DFT results

FeZnTe2 (R3m); LDA (remark: not the ground state); magnetic moment 0.75 μ_B/atom
Sr2GaTaO6 (I4/m), -3% [001] uniaxial strain, lateral dimensions fixed; PBEsol; strain energy per atom 11.79 meV atom⁻¹; stress along the uniaxial loading direction (positive for tension) -10.49 GPa
MoGe (P213); PBE; volume per atom 15.6 Å³ per atom
TiCrCo2Sb2 (R3m), +0.5% uniaxial strain along [11-20]; SevenNet-0 (machine-learned potential); volume per atom 17.1 Å³ per atom
TaNbO4 (Pmmm), at 6 GPa; PBEsol; volume per atom 11.4 Å³ per atom
Ga4AsSb3 (Pmm2); MACE-MPA-0 (machine-learned potential); volume per atom 28.3 Å³ per atom
Mn2CoNi (Pmmm); r²SCAN; magnetic moment 0.33 μ_B/atom
Ta3Ir2Co6Al (Cm), at 12 GPa; vdW-DF-C09; volume per atom 12.5 Å³ per atom
YLuO3 (R-3c); PBEsol; electron band mass 0.46 m₀
PtZrTiS6, two-dimensional (2D) nanosheet; PBE+SOC; EA 5.27 eV
ordered MgI0.5Br1.5, two-dimensional (2D) nanosheet; PBE0@PBE (remark: doubtful); IP 7.85 eV
Si4Ge3C (P-43m), under uniaxial strain of +3% in the [111] direction; SCAN; density of states N(E) averaged over approximately EF ± 0.2 eV 0.047 states/eV per atom
Al2PAs (R3m), -1.5% uniaxial strain along [11-20]; HSE06@PBE; computed band gap 1.95 eV
hematite (Fe2O3), ferromagnetic order; HSE06; computed band gap 2.25 eV [experiment: Fe2O3 (R-3c): band gap 2.1 eV (300 K)]
cubic LaAlO3 (Pm-3m); PBE+D4 (remark: doubtful); directional harmonic mean hole mass ⟨1/mh*⟩⁻¹ 0.910 m₀
Sc4InN5 (R-3m), -1.5% uniaxial strain along [11-20]; r²SCAN; directional harmonic mean hole mass ⟨1/mh*⟩⁻¹ 0.407 m₀; strain energy per atom 3.503 meV atom⁻¹; stress along the uniaxial loading direction (positive for tension) -6.030 GPa
ordered Ge0.3Si0.7 (R3m), (0001) in-plane biaxial strain of +2%, no out-of-plane cell relaxation; LDA; computed Eg (direct) 0.650 eV
Li4NbO4 (I4/m); PBE; formation enthalpy -2.13 eV atom⁻¹
delta-MoN (P63mc), +2.25% biaxial strain in the (0001) plane, other dimensions held; SevenNet-l3i5 (machine-learned potential); strain energy per atom 20.15 meV atom⁻¹; ⟨σ∥⟩ (tension positive) 13.46 GPa
Ga5NP2As2 (R3m); PET-MAD-S 1.6 (machine-learned potential) (remark: without LO-TO splitting); highest-frequency Γ mode without LO–TO splitting 601 cm^-1
Ge2Si3 (R3m), +2% biaxial strain in the (0001) plane; PET-OMat-S (machine-learned potential); volume per atom 22.4 Å³ per atom
ordered Ga0.5In0.5N (P3m1); GW (G0W0 from PBE); computed Eg (direct) 0.902 eV [experiment: Ga0.5In0.5N (alloy, wurtzite, P63mc): band gap 1.75 eV (film, 295 K, optical absorption)]
AlTaO4 (Cmmm), -1% biaxial strain in the (100) plane; PBE; strain energy per atom 4.186 meV atom⁻¹; ⟨σ∥⟩ (tension positive) -6.013 GPa
CaLi2 (I4/mmm); MS2; computed band gap 0.00 eV
CuC5N3H4S (P21), (001) in-plane biaxial strain of +1%; PBE+D3(BJ); strain energy per atom 0.168 meV atom⁻¹; ⟨σ∥⟩ (tension positive) 0.386 GPa
CaSnO3 (R-3), under uniaxial strain of -0.5% in the [0001] direction; PBEsol; volume per atom 13.3 Å³ per atom [experiment: unstrained CaSnO3 (R-3): volume 13.29 Å³/atom (diffraction)]
Sn2Si4C5Ge (P3m1); r2SCAN+rVV10; volume per atom 13.8 Å³ per atom
Au2P (Fd-3m); PBE; volume per atom 19.3 Å³ per atom
NaKNiF4 (I4mm), (001) in-plane biaxial strain of +1.2%; PBEsol; volume per atom 14.1 Å³ per atom
ordered Mg0.75Zn0.25Te (R-3m); PBEsol; mass per unit volume 5.379 g/cm^3; average distance from each atom to its closest neighbor 2.910 Å; lattice parameter a 4.128 Å; lattice constant c 40.71 Å; ⟨dNN⟩ (Te site, 6-fold coordination) 2.926 Å
ordered Ga0.5Al1.5O3 (R3); PBE; lattice parameter a 4.872 Å; lattice constant c 13.24 Å; mass per unit volume 4.513 g/cm^3; average distance from each atom to its closest neighbor 1.887 Å
ordered ZnGe0.25Si0.75N2 (P-4), (110) in-plane biaxial strain of +1.6%; PBE0@PBE; computed Eg (direct) 4.995 eV